Pb4SSe2Te in Pm, No. 6 by HSE06@PBE => calculated VBM–CBM gap 1.45 eV
indium monosulfide in I4/mcm, No. 140 by GGA-PBEsol => volume per atom 23.9 Å^3/atom [experimental value: InS (Pnnm): volume = 23.29 Å³/atom (diffraction)]
L10 NiCu by LDA (remark: doubtful) => density of states within about 0.2 eV of the Fermi energy 1.086 states/eV per atom
Li5Cl4Br in I4/mmm, No. 139 by PET-OMAD-S (machine-learned potential) (remark: without LO-TO splitting) => highest phonon wavenumber at q = 0 (without LO–TO splitting) 374 1/cm [experimental value: LiBr0.2Cl0.8 (alloy, Fm-3m): highest zone-centre phonon = 189 cm⁻¹ (film, 295 K, far-infrared transmission minimum)]
Ge2P2Te, two-dimensional crystal, -2.4% biaxial strain in its plane by GGA-PBEsol => density of states within about 0.2 eV of the Fermi energy 0.346 states/eV per atom, energy difference ΔE with respect to the unstrained lattice 14.98 meV atom⁻¹, average in-plane stress (tensile positive) -4.592 N/m
Cs2Cd3As2Se in P6/mmm, No. 191 by GGA-PBE => lowest zone-centre optic mode frequency (negative when imaginary) -63.12 1/cm
CdZnW2O8 in P2, No. 3 by GGA-PBE (remark: doubtful) => hole effective mass (harmonic mean over directions) 1.111 mₑ
Ba3SrZr2O8 in Amm2, No. 38, +3% uniaxial strain along [001] by HSE06@PBE => calculated lowest direct band-gap energy E_dir 5.167 eV
Cd2PtZn in P4/mmm, No. 123 by GGA-PBEsol (remark: doubtful) => lattice parameter a 3.492 Å
Sc3BN4 in Pm, at 6 GPa by r²SCAN => electron effective mass 0.86 mₑ
Pd2SiGe in P21, No. 4, -2% uniaxial strain along [010] by r²SCAN (remark: doubtful: it relaxed to a cell whose proportions differ from the given one's by over 8%) => density of states within about 0.2 eV of the Fermi energy 0.266 states/eV per atom, energy difference ΔE with respect to the unstrained lattice 3.452 meV atom⁻¹, uniaxial stress σ (positive in tension) -3.311 GPa
magnetite (ferroferric oxide) in Fd-3m, No. 227, +2.4% biaxial strain in the (001) plane by r²SCAN (remark: not the ground state) => density of states within about 0.4 eV of the Fermi energy 0.454 states/eV per atom, spin polarization P close to the Fermi level -99.75 %, maximum local spin moment 4.042 Bohr magnetons [experimental value: unstrained Fe3O4 (Fd-3m): ordered moment = 3.82 μB (single crystal, for Fe, 298 K, A (tetrahedral) site, 1.2% Ti, room temperature uncertain)]
SnC8Si in P1, No. 1, P1 order with 80% unlike pairs by GFN1-xTB (tight binding) => volume per atom 7.9 Å^3/atom
Mg2HgS2Se in P3m1 by vdW-DF (remark: without LO-TO splitting) => highest phonon wavenumber at q = 0 (without LO–TO splitting) 323 1/cm
rutile titanium dioxide, +1.5% biaxial strain in the (001) plane by PET-OMat-S (machine-learned potential) => volume per atom 10.9 Å^3/atom [experimental value: unstrained TiO2 (P42/mnm): volume = 10.41 Å³/atom (diffraction)]
cubic PTO in Pm-3m, No. 221 by GGA-PBEsol => volume per atom 12.0 Å^3/atom [experimental value: PbTiO3 (P4mm): volume = 12.67 Å³/atom (158 K, diffraction)]
Au in Im-3m by GGA-PBEsol => volume per atom 17.4 Å^3/atom [experimental value: Au (Fm-3m): volume = 16.88 Å³/atom (293 K, diffraction)]
CdVO3 in Cmcm by vdW-DF (remark: doubtful: the gap is so narrow that the bands may be inverted) => electron effective mass 0.87 mₑ
La2FeTiO6 in P4/mmm, No. 123 by CHGNet 0.3.0 (machine-learned potential) (remark: without LO-TO splitting) => highest phonon wavenumber at q = 0 (without LO–TO splitting) 685 1/cm
Mn2NiO3 in P-3m1, No. 164 by GGA-PBEsol => lattice parameter a 3.078 Å, unit-cell parameter c 7.196 Å, density ρ 6.089 g/cm^3, avg. NN distance rNN 2.130 Å, minimum first-shell distance around O 2.116 Å, longest O–neighbour distance in the first coordination sphere 2.197 Å
SiAsCl in Ima2, at 1.5 GPa by PBE+D3(BJ) => lattice parameter a 5.650 Å, b-axis length 9.094 Å, unit-cell parameter c 5.634 Å, density ρ 3.176 g/cm^3, avg. NN distance rNN 2.290 Å, minimum first-shell distance around Cl 2.346 Å
Sr2ZrTiO6 in Amm2, No. 38 by LDA (remark: doubtful: it includes the strain energy of another functional's geometry) => formation energy from the elements -3.72 eV per atom
CdHgBr2I2 in P-4m2, No. 115, -1.5% biaxial strain in the (001) plane by PBE+D3(BJ) (remark: without LO-TO splitting) => highest phonon wavenumber at q = 0 (without LO–TO splitting) 173 1/cm
MgCdSSe in P3m1, No. 156, -2.4% biaxial strain in the (10-10) plane by GGA-PBE => energy difference ΔE with respect to the unstrained lattice 6.795 meV atom⁻¹, avg. in-plane stress (+ = tension) -1.720 GPa